Calculated properties

Formula & Space group & System & Functional & Remark & Result & lab value \\
\hline
TiCuTlTe$_3$ & P2$_1$/m, no. 11 & - & HSE06 & - & theoretical smallest direct gap 0.724 eV & - \\
strontium pyrotantalate (Sr$_2$Ta$_2$O$_7$) & Cmc2$_1$, no. 36 & +3% isotropic strain within the (001) plane & M06-SX & - & theoretical smallest direct gap 4.816 eV & unstrained Sr2Ta2O7 (Cmcm): band gap = 4.6 eV \\
In$_2$IrCa & Cmcm, no. 63 & keeping the SrIrIn$_2$ lattice & rSCAN & - & density of states within about 0.2 eV of the Fermi level 0.537 states/eV per atom & - \\
2H-copper gallium oxide & P6$_3$/mmc, no. 194 & - & r2SCAN & - & lattice constant a 2.973 Å; lattice constant c 11.46 Å; density 6.255 g/cm³; mean distance to the nearest neighbour 1.890 Å & CuGaO2 (R-3m): density = 6.034 g/cm³ (X-ray) \\
Al$_3$In$_4$Sb$_7$ & R3m, no. 160 & +1.5% isotropic strain within the (0001) plane & HSE06 & - & theoretical band gap 0.78 eV & - \\
TiTaSi$_2$ & R$\bar{3}$m, no. 166 & - & r2SCAN & - & formation energy -0.28 eV/atom & - \\
ordered Cd$_{0.8}$Zn$_{0.2}$Se$_{0.2}$Te$_{0.8}$ & I$\bar{4}$m2, no. 119 & - & PBEsol & - & volume 31.7 Å³/atom & - \\
InY$_4$S$_3$ & I4/mmm, no. 139 & - & vdW-DF3-opt1 & - & volume 22.7 Å³/atom & - \\
TaFeTe$_3$ & P2$_1$/m, no. 11 & FM ordering & LDA & doubtful: it includes the strain energy of another functional's geometry & formation energy -0.25 eV/atom & - \\
Hg$_4$Au & I4/m, no. 87 & - & PBEsol & doubtful: it relaxed to a cell whose proportions differ from the given one's by over 8% & density of states within about 0.2 eV of the Fermi level 0.354 states/eV per atom & - \\
Mo$_5$Ge$_3$ & I4/mcm, no. 140 & - & HSE06 & - & volume 14.8 Å³/atom & - \\
LuNaTe$_2$ & P3m1, no. 156 & P3m1 chemical order, 38% hetero-pairs & PET-OMAD-S (machine-learned potential) & - & volume 29.7 Å³/atom & - \\